First-principles data

At the HSE level, a (101)-oriented film of RbIF (about 8 Å thick (on the ordered crystal's own axes), with Na for the outermost Rb) shows a calculated direct gap Eg,dir of 2.508 eV.
As measured, Cs2O (R-3m) has a smallest direct gap of 2.2 eV (powder, 4.2 K, optical absorption). According to PBE0@PBE, anti-CdCl2-type caesium oxide (R-3m) has a calculated direct gap Eg,dir of 3.567 eV.